First-principles data

Compound  Symmetry  System  observed  Theory  Remark  Result
Ti-Ta-W compound TiTaW₄  Cmmm  -  -  GGA-PBEsol  -  heat of formation -0.10 eV/atom
InAsS4  I-4  -  -  GGA-PBEsol  doubtful  mh* (harmonic average over directions) 0.892 m0
B₂NP  Pmn2₁  -  -  HSE  -  calculated lowest direct band-gap energy E_dir 1.624 eV
Mg2PdSi2  P4/mbm  -  -  r²SCAN  -  density of states within about 0.2 eV of the Fermi energy 0.295 states/eV per atom
LaGaOS2  Pbcm  -  band gap 3.0 eV (diffuse reflectance)  PBEsol+D3(BJ)  -  calculated energy band gap 1.89 eV
SrBaPBr  R3m  -  -  LAK  doubtful  mh* (harmonic average over directions) 2.291 m0
Hf-Ta-Nb-Cu compound HfTaNbCu  F4̄3m  keeping the HfTaNbIr lattice  -  r²SCAN  -  mean NN distance 2.819 Å; average Cu-site bond length (8 nearest neighbors) 2.819 Å
K4InI3Br2  C2/m  +3% uniaxial strain along [010]  -  DD-r2SCANH  -  calculated energy band gap 4.74 eV
Ca2ZnNSb  P4/mmm  -  -  PET-MAD-S 1.6 (machine-learned potential)  -  arithmetic mean of the Voigt and Reuss shear moduli 50.24 GPa; Young's modulus E in the Hill approximation 120.4 GPa; stiffness matrix element C11 124.5 GPa; stiffness matrix element C12 19.99 GPa; stiffness matrix element C13 47.23 GPa; stiffness matrix element C33 123.4 GPa
Co-Ni-Rh-Al compound CoNi₂RhAl₄  Pmmm  -  -  r²SCAN  -  mean atomic volume 12.0 Å³ per atom
ZrWCoSi₂ (zirconium tungsten cobalt silicide)  I4̄m2  (110) plane strained biaxially by +1.5%  -  GGA-PBEsol  -  magnetic moment 0.25 μ_B/atom
SrBi₂ZrO₆ (strontium bismuth zirconium oxide)  R3  under an applied pressure of 2 GPa  -  SevenNet-0 (machine-learned potential)  -  mean atomic volume 15.9 Å³ per atom
Ta-In compound Ta₃In  Pm3̄n  -  -  MACE-MPA-0 (machine-learned potential)  -  compression modulus 120 GPa
Ta-Au compound TaAu₂  P6/mmm  -  -  HSE  -  density of states within about 0.2 eV of the Fermi energy 0.234 states/eV per atom; average Fermi velocity 7.739 10⁵ m/s; arithmetic mean of the Voigt and Reuss shear moduli 69.93 GPa; Young's modulus E in the Hill approximation 188.5 GPa; stiffness matrix element C11 333.8 GPa; stiffness matrix element C12 172.2 GPa
YSF  Pnma  -  -  GGA-PBEsol  -  heat of formation -3.03 eV/atom
Hg3Ag  Cmmm  -  -  HSE  -  density of states within about 0.2 eV of the Fermi energy 0.251 states/eV per atom; average Fermi velocity 12.35 10⁵ m/s